Simulation summary

- Zr2Cu4Se3S3 [Cm], -1.5% biaxial strain in the (001) plane: DFT (LDA) calculated lowest direct band-gap energy E_dir 0.440 eV
- Mg2Cd2SSe3 [Amm2]: DFT-PBEsol volume 26.2 Å³/atom
- alpha-magnesium antimonide, +1.5% uniaxial strain along [0001], other dimensions held: PBE0 calculated band gap 1.24 eV [experimental value: unstrained Mg3Sb2 (hexagonal, P-3m1): band gap = 0.82 eV]
- BiOsBa2O6 [R-3], at 3 GPa: DFT-HSE06 (remark: not the ground state) lowest zone-center optical phonon frequency (negative if imaginary) 36.26 cm⁻¹
- scandium disilicide (ScSi2) [Cmcm], on the lattice of ScGe2: HSEsol electronic DOS in a window of about ±0.2 eV centered on the Fermi energy 0.313 states/eV per atom
- L12 Rh3V, -0.75% uniaxial strain along [111]: MACE-MPA-0 (machine-learned potential) lowest zone-center optical phonon frequency (negative if imaginary) 127.0 cm⁻¹
- AgScSe2 [P-421m]: TM formation enthalpy -1.09 eV per atom
- AlInPSb [Pmc21]: PET-MAD-S 1.6 (machine-learned potential) formation enthalpy -0.36 eV per atom
- ZrTi2VN4 [R3m]: DFT-HSE06 (remark: doubtful: it includes the strain energy of another functional's geometry) formation enthalpy -1.58 eV per atom
- Cu3AsTe4 [I-42m]: SOGGA electronic DOS in a window of about ±0.2 eV centered on the Fermi energy 0.382 states/eV per atom
- hexagonal vanadium disilicide, +2% biaxial strain in the (11-20) plane: DFT-HSE06 volume 12.8 Å³/atom [experimental value: unstrained VSi2 (P6422): volume = 12.82 Å³/atom (diffraction)]
- vanadium aluminum carbide (V2AlC) [R-3m]: DFT-PBEsol lowest zone-center optical phonon frequency (negative if imaginary) 177.0 cm⁻¹, phonon resistivity ρ_ph perpendicular to c at T = 300 K 31.34 uOhm cm, phonon-induced electrical resistivity in the c direction at 300 K 33.98 uOhm cm, λ_ep 0.435, conduction-electron mean free path at 300 K 3.991 nm [experimental value: V2AlC (211 MAX phase, P63/mmc): resistivity = 25 μΩ cm (300 K); V2AlC (P63/mmc): resistivity = 26 μΩ cm (295 K)]
- AlNi2Nb [P4/mmm]: DFT (LDA) electronic DOS in a window of about ±0.2 eV centered on the Fermi energy 0.658 states/eV per atom, average Fermi velocity 4.401 10⁵ m/s
- Zn2HgBeMg2Te6 [C2], +6.75% shear strain between [100] and [010]: GLLB-SC calculated band gap 1.80 eV
- CuMo [Pmma]: DFT-HSE06 electronic DOS in a window of about ±0.2 eV centered on the Fermi energy 0.515 states/eV per atom, average Fermi velocity 5.144 10⁵ m/s
- ZnCdMg2O4 [R3m]: PET-OMAD-S (machine-learned potential) (remark: without LO-TO splitting) highest Γ-point phonon frequency 595 cm⁻¹
- NaCsSeO4 [I-4]: DFT-HSE06 mass density 3.004 g/cm3, mean NN distance 1.942 Å, a 6.189 Å, lattice constant c 8.625 Å, average nearest-neighbor distance at the 4-coordinate Cs site 3.106 Å
- GaCdAsS [R3m], -2% biaxial strain in the (0001) plane: PBEsol on HSE06 bands + SOC one-third of the trace of the electron mobility tensor at 300 K 2074 cm² V⁻¹ s⁻¹, electron mobility (strain-plane average, 300 K) 2110 cm² V⁻¹ s⁻¹, out-of-plane component of the electron mobility μ_n under in-plane strain (300 K) 2002 cm² V⁻¹ s⁻¹, directionally averaged hole mobility at 300 K 313.6 cm² V⁻¹ s⁻¹, mean in-plane hole mobility at 300 K (plane of strain) 439.4 cm² V⁻¹ s⁻¹, 300 K hole mobility in the direction normal to the strained plane 62.10 cm² V⁻¹ s⁻¹
- Zr2Cu [C2/m], at 7.5 GPa: optPBE-vdW calculated band gap 0.00 eV [experimental value: Zr2Cu (I4/mmm) at ambient pressure: band gap = 0 eV (a metal, no gap)]
- Si7C [Amm2]: Tersoff (force field) volume 17.0 Å³/atom
- Rh3La2Ge [R-3m], -4.5% biaxial strain in the (0001) plane, other dimensions held: LAK calculated band gap 0.00 eV
- HfSe [I41md], on the lattice of HfS: DFT-r2SCAN calculated band gap 0.00 eV
- Hf2PdIr [Fm-3m], on the lattice of Hf2MnIr: DFT-PBEsol electronic DOS in a window of about ±0.2 eV centered on the Fermi energy 0.712 states/eV per atom
- GaZnZr2 [P4/mmm], on the lattice of Zr2ZnAl: DFT-r2SCAN calculated band gap 0.00 eV
- WVGeSi3 [Cm]: PET-OMAD-S (machine-learned potential) formation enthalpy -0.39 eV per atom
- Cu2HgSnSe3Te [Cm], -1% biaxial strain in the (010) plane: rVV10 electronic DOS in a window of about ±0.2 eV centered on the Fermi energy 0.092 states/eV per atom
- Nb2WTaC4 [P3m1]: AM05 (remark: doubtful: it includes the strain energy of another functional's geometry) formation enthalpy -0.20 eV per atom
- HgSb2S2Cl2 [C2/m]: rSCAN harmonic average of the effective mass of holes over crystal directions 0.485 m0
- Mg2Co3Ga [R-3m], +1% biaxial strain in the (0001) plane: DFT-HSE06 calculated band gap 0.00 eV
- SrGeSeO6 [P312], on the lattice of SrGeTeO6: DFT-r2SCAN (remark: without LO-TO splitting) highest Γ-point phonon frequency 704 cm⁻¹
- Zn4MgSe3Te2 [R3m], +1% biaxial strain in the (0001) plane: DFT (LDA) strain energy per atom 1.752 meV per atom, ⟨σ_∥⟩ (tension positive) 1.105 GPa
- tungsten diboride (WB2) [R-3m]: DFT-PBEsol electronic DOS in a window of about ±0.2 eV centered on the Fermi energy 0.295 states/eV per atom